Formula  Space group  System  experiment  Method  Remark  Result
Fe2TeF4  I4/mmm  -  -  r2SCAN+U  -  E_form -1.81 eV per atom
ZrTiO4  I-4m2  -  ZrTiO4 (alloy, Pbcn): band gap 3.65 eV (diffuse reflectance at room temperature)  DFT-HSE06  -  computed direct gap Eg^dir 4.06 eV
LiNiO2  Cc  -  -  DFT-r2SCAN  -  volume 8.4 Å^3/atom
CsSiI₃  R3m  -  -  r2SCAN+rVV10  -  magnetization M 0.00 μB per atom
barium gallate  P6₃22  -  -  DFT-r2SCAN  -  E_form -2.41 eV per atom
iron monoboride  I4₁/amd  -  FeB (Pnma): volume 8.23 Å³/atom (300 K, diffraction)  DFT (LDA)  -  volume 7.6 Å^3/atom
FeMnTl₃S₄  Cmm2  -  -  DFT-r2SCAN  -  density 6.03 g/cc; signed distance to the hull of all other phases (positive above) 54 meV per atom; cohesive energy per atom 3.48 eV per atom
NiRe₃B  P6₃/mmc  -  -  DFT-r2SCAN  -  computed bandgap 0.00 eV
disilver tungstate  Fmm2  -  -  DFT-HSE06  -  volume 14.4 Å^3/atom
CrLiGeO₄  Imma  -  -  r2SCAN+U  -  computed bandgap 3.18 eV
TcVCl₆  P31m  -  -  r2SCAN+U  -  volume 26.0 Å^3/atom
Ca₂P₂S₆  P2₁/c  -  -  r2SCAN+rVV10  -  density 2.56 g/cc; signed distance to the hull of all other phases (positive above) -139 meV per atom; cohesive energy per atom 4.26 eV per atom
Mn₉O₁₀  P2  transition: Curie  -  r2SCAN linear response  -  Weiss temperature from linear-response exchange parameters -947 K
MnBaSbAs  Cmcm  -  -  DFT-r2SCAN  -  maximum local magnetic moment 4.00 Bohr magnetons; saturation magnetic polarisation Js 0.00 T; absolute value of the spin polarization at EF 0.0 %; energetic preference for ferromagnetism over the lowest-lying alternative ordering -352.5 meV per magnetic atom
Mn₄Nb₂Si₅  Ibam  double counting: fixed, kelvin: 600  -  PBEsol+DMFT at 600 K with a fixed double counting  -  DMFT magnetic-ion character of the band-edge states (lesser of the two edge values, 0 if there is no gap or a broad band defines it) 0.0 %
AlLu₇C₂  Fm3̄m  -  -  DFT-r2SCAN  -  maximum local magnetic moment 0.62 Bohr magnetons; saturation magnetic polarisation Js 0.19 T; absolute value of the spin polarization at EF 39 %; energetic preference for ferromagnetism over the lowest-lying alternative ordering 17 meV per magnetic atom
La₃O₄I  P4/mmm  -  -  DFT-HSE06  -  computed bandgap 3.97 eV
Mg₂CaBa  P4/mmm  -  -  DFT-r2SCAN  -  computed bandgap 0.00 eV
W₇Fe₃N₁₂  C2/m  -  -  DFT-PBEsol  the magnetic order is undecided  maximum local magnetic moment 2.70 Bohr magnetons; saturation magnetic polarisation Js 0.51 T; absolute value of the spin polarization at EF 22 %
Tl2Pb2Sb2Te3  P-3m1  no spin  -  r2SCAN+rVV10  -  volume 33.4 Å^3/atom
HfScSi₂  Amm2  -  -  DFT-r2SCAN  -  modulus of rigidity (G) 86.5 GPa; Young's modulus E 213 GPa
CuZnGaS3  C2221  -  -  DFT-HSE06  -  computed direct gap Eg^dir 2.38 eV
Co₄MnLu  P6₃mc  -  -  DFT-r2SCAN  -  E_form -0.19 eV per atom
MnCd₂BaTe₄  P3₁21  -  -  r2SCAN+rVV10  -  maximum local magnetic moment 4.32 Bohr magnetons; saturation magnetic polarisation Js 0.00 T; energetic preference for ferromagnetism over the lowest-lying alternative ordering -9 meV per magnetic atom
RbCd4S4Cl  P3m1  -  -  DFT-r2SCAN  -  volume 27.1 Å^3/atom
Pt₂BaO₃  Cmmm  -  -  DFT-HSE06  -  computed bandgap 1.34 eV
lithium orthomolybdate  I4̄  -  -  DFT-HSE06  -  computed bandgap 5.81 eV
magnesium fluorozirconate  P4₂/m  -  -  DD-r2SCANH with spin-orbit coupling  -  bandgap difference (lowest direct − fundamental, DD-r2SCANH) 0.12 eV
Zr2AgCd  P4/mmm  -  -  optB86b-vdW  -  magnetization M 0.00 μB per atom
Mg₄Se₃  P4̄3m  -  -  DFT-r2SCAN  -  electron effective mass in the lightest direction 0.23 m₀; maximum directional electron effective mass 0.23 m₀; electron DOS mass 0.49 m₀; energy of the next band above the CBM at the same k-point, relative to the CBM 2.27 eV; minimum energy separation to the next conduction band for states near the CBM 1.98 eV; splitting between the spin-up and spin-down conduction band minima 0.00 eV
SrCdSn  P63mc  -  -  DFT-r2SCAN  -  modulus of rigidity (G) 29.6 GPa; Young's modulus E 72 GPa
monoclinic Gd2O3  C2/m  -  optical gap 5.1 eV (roughly, at an unstated temperature, by electron energy-loss spectroscopy, on a thinned polycrystal)  r2SCAN+rVV10  -  computed bandgap 3.97 eV